Computed values

Compound, Symmetry, measured, Method, Result
BaAg2SiSe2S2, "C2, monoclinic", -, r²SCAN+rVV10 and r²SCAN, elastic tensor component C11 75.7 GPa; elastic tensor component C12 37.3 GPa; elastic tensor component C13 40.6 GPa; elastic tensor component C22 58.7 GPa; elastic tensor component C23 42.2 GPa; elastic tensor component C33 79.0 GPa
Ag3SI, "R3, rhombohedral", -, DFT (r2SCAN), elastic tensor component C15 0.0 GPa
Ba3As4, "Fdd2, orthorhombic", -, r²SCAN+rVV10 and r²SCAN, elastic tensor component C11 60.1 GPa; elastic tensor component C12 26.3 GPa; elastic tensor component C13 20.8 GPa; elastic tensor component C22 59.1 GPa; elastic tensor component C23 25.6 GPa; elastic tensor component C33 70.7 GPa
ZnBeS2, Pna21, -, DFT (r2SCAN), elastic tensor component C11 154 GPa; elastic tensor component C12 59.2 GPa; elastic tensor component C13 41.5 GPa; elastic tensor component C22 158 GPa; elastic tensor component C23 43.8 GPa; elastic tensor component C33 186 GPa
As2O3, "P2_1, monoclinic", -, r²SCAN+rVV10 and r²SCAN, elastic tensor component C11 59.2 GPa; elastic tensor component C12 15.6 GPa; elastic tensor component C13 17.7 GPa; elastic tensor component C22 52.1 GPa; elastic tensor component C23 4.5 GPa; elastic tensor component C33 22.1 GPa
α-cristobalite SiO2, P41212, "C11 59.4 GPa (single crystal, Brillouin scattering), C12 3.8 GPa (Brillouin scattering), C13 -4.4 GPa (Brillouin scattering), C33 42.4 GPa (Brillouin scattering), C44 67.2 GPa (Brillouin scattering), C66 25.7 GPa (single crystal, Brillouin scattering)", DFT (r2SCAN), elastic tensor component C11 57.7 GPa; elastic tensor component C12 4.4 GPa; elastic tensor component C13 -9.0 GPa; elastic tensor component C33 46.4 GPa; elastic tensor component C44 75.2 GPa; elastic tensor component C66 27.8 GPa
ordered AgGaSe1.5S0.5, "C2, monoclinic", -, DFT (r2SCAN), elastic tensor component C46 -1.9 GPa
PtSnSe, "Pca2_1, orthorhombic", -, DFT (r2SCAN), elastic tensor component C11 220 GPa; elastic tensor component C12 67.1 GPa; elastic tensor component C13 64.8 GPa; elastic tensor component C22 222 GPa; elastic tensor component C23 62.3 GPa; elastic tensor component C33 223 GPa
BiGaO3, "R3c, rhombohedral", -, DFT (r2SCAN), elastic tensor component C11 247 GPa; elastic tensor component C12 126 GPa; elastic tensor component C13 40.3 GPa; elastic tensor component C33 183 GPa; elastic tensor component C44 35.9 GPa; elastic tensor component C14 36.7 GPa
AgZn2AlO4, "I-42m, tetragonal", -, DFT (r2SCAN), elastic tensor component C11 186 GPa; elastic tensor component C12 140 GPa; elastic tensor component C13 126 GPa; elastic tensor component C33 143 GPa; elastic tensor component C44 40.6 GPa; elastic tensor component C66 59.0 GPa
Ga2Te3, Cc, -, r²SCAN+rVV10 and r²SCAN, elastic tensor component C44 17.0 GPa; elastic tensor component C55 18.0 GPa; elastic tensor component C66 22.4 GPa; elastic tensor component C15 6.7 GPa; elastic tensor component C25 -6.8 GPa; elastic tensor component C35 -1.8 GPa
C6H15NO8, "P2_1, monoclinic", -, r²SCAN+rVV10 and r²SCAN, elastic tensor component C44 11.7 GPa; elastic tensor component C55 6.3 GPa; elastic tensor component C66 8.7 GPa; elastic tensor component C15 -1.8 GPa; elastic tensor component C25 -2.4 GPa; elastic tensor component C35 1.6 GPa